| Compound | Symmetry | System | Method | Remark | Result | experiment |
|---|---|---|---|---|---|---|
| β-AlLi | Fd-3m | biaxial ε∥ = +0.75%, (001) plane | revPBE | - | density of electronic states g(E) within roughly 0.2 eV on either side of the Fermi level 0.184 states/eV per atom; mean Fermi speed 5.570 10⁵ m/s; energy difference ΔE with respect to the unstrained lattice 0.371 meV/atom; mean biaxial stress (tension positive) 0.515 GPa | - |
| BiTiSr2O6 | P4/mmm | in the Sr2TiNbO6 lattice | DFT-r2SCAN | - | density of electronic states g(E) within roughly 0.2 eV on either side of the Fermi level 0.075 states/eV per atom | - |
| Sn2Au3Pd3 | Pmm2 | biaxial ε∥ = -0.8%, (001) plane | DFT (LDA) | - | density of electronic states g(E) within roughly 0.2 eV on either side of the Fermi level 0.408 states/eV per atom | - |
| Si4C3Ge | Pm | biaxial ε∥ = +1%, (001) plane | DFT (LDA) | - | density of electronic states g(E) within roughly 0.2 eV on either side of the Fermi level 0.122 states/eV per atom | - |
| WVN2 | Imm2 | uniaxial strain ε = -1% along [100] | DFT-r2SCAN | - | density of electronic states g(E) within roughly 0.2 eV on either side of the Fermi level 0.503 states/eV per atom; mean Fermi speed 4.049 10⁵ m/s; energy difference ΔE with respect to the unstrained lattice 1.964 meV/atom; uniaxial normal stress (compression negative) -6.569 GPa | - |
| Au3Be4Cd | R3 | - | DFT-PBE | - | density of electronic states g(E) within roughly 0.2 eV on either side of the Fermi level 0.209 states/eV per atom | - |
| TiC | Fm-3m | in the TiN lattice | DFT-PBEsol | - | density of electronic states g(E) within roughly 0.2 eV on either side of the Fermi level 0.143 states/eV per atom; isotropic shear modulus μ (Hill approximation) 219.0 GPa; Hill Young's modulus EH 541.2 GPa; C11 719.1 GPa; C12 152.2 GPa; C44 184.1 GPa | unstrained TiC (Fm-3m): shear modulus 184 GPa, Young's modulus 450 GPa (fibre), C11 512 GPa (single crystal), C12 113 GPa; unstrained TiC (NaCl structure, Fm-3m): C44 175 GPa |
| PbSiGe2 | Pmm2 | uniaxial strain ∥ [100]: +4.5%, transverse dimensions constant | LAK | doubtful | density of electronic states g(E) within roughly 0.2 eV on either side of the Fermi level 0.059 states/eV per atom | - |
| NbZrLaKO6 | F-43m | - | DFT-PBE | - | density of electronic states g(E) within roughly 0.2 eV on either side of the Fermi level 0.267 states/eV per atom | - |
| Al2RhRu | P4/mmm | uniaxial strain ε = +2% along [110] | PW91 | - | density of electronic states g(E) within roughly 0.2 eV on either side of the Fermi level 0.449 states/eV per atom; mean Fermi speed 4.992 10⁵ m/s | - |
| MoW6 | Fmmm | +2% biaxial strain parallel to (010), zero out-of-plane strain | DFT-r2SCAN | - | density of electronic states g(E) within roughly 0.2 eV on either side of the Fermi level 0.448 states/eV per atom; energy difference ΔE with respect to the unstrained lattice 27.56 meV/atom; mean biaxial stress (tension positive) 13.37 GPa | - |
| AgB | P63/mmc | - | optB88-vdW | - | density of electronic states g(E) within roughly 0.2 eV on either side of the Fermi level 0.226 states/eV per atom; mean Fermi speed 5.962 10⁵ m/s | - |